Simulation summary

compound; symmetry; case; lab value; functional; remark; average volume per atom [Å³/atom]
BaSiClF5; I4mm; -; -; r²SCAN; -; 21
Ca2SrTeO6; #148; -; -; MACE-MPA-0+D3(BJ) (machine-learned potential); -; 14
Ga3AlSc4; #8; -; -; PET-OMAD-S (machine-learned potential); -; 19
tetragonal SiS2; I-42d; +1.6% biaxial strain in the (100) plane; unstrained SiS2 (I-42d): volume 21.34 Å³/atom (diffraction); SG4; -; 22
B2 ZnY; -; -; volume 22.56 Å³/atom (diffraction); rev-vdW-DF2; -; 23
Cd2Pb2S3Te; #160; -; -; GGA-PBEsol; -; 31
Zn4YAl; #191; -; -; HISS; -; 18
layered hexagonal MoMgN2; -; -1% [0001] uniaxial strain; unstrained MoMgN2 (P63/mmc): volume 9.68 Å³/atom (298 K, diffraction); AM05; -; 9
Mg4HgZnTe6; P3m1; -; -; HSE; doubtful: two programs disagree under PBEsol; 33
Nb2CSb MAX phase; P63/mmc; -; -; optB88-vdW; -; 16
ZnCdTe2; P-4m2; 3 + 3 superlattice; -; r²SCAN; -; 32
CS2; #167; -; -; r2SCAN+D3(BJ); -; 26
CdMgTe2; #8; -; -; r²SCAN; -; 35
MoW2TaP4; #25; -; -; optB88-vdW; -; 15
KIF2; #194; ε_biax = -3% in the (10-10) plane; -; r²SCAN; -; 25
SnAu2Ba2; #71; ε_biax = -1.5% in the (100) plane; -; r2SCAN+SOC; -; 30
BaPt4Cd; F-43m; -; -; GGA-PBEsol; -; 19
BeK2O2; #139; -; -; r²SCAN; -; 18
ZrMgN2; #62; -; -; PET-OMat-S (machine-learned potential); -; 13
Al4Ga2Sr; #65; -; -; r2SCAN+SOC; -; 20
SrCs2F4; #139; under an applied pressure of 4 GPa; -; r2SCAN+D4; -; 22
AlWS4; #65; -; -; SOGGA; -; 18
AuSr2O2Cl; #166; -; -; MACE-MPA-0 (machine-learned potential); -; 23
Cd2HgS2Se; P1; -; -; PET-OMAD-S (machine-learned potential); -; 23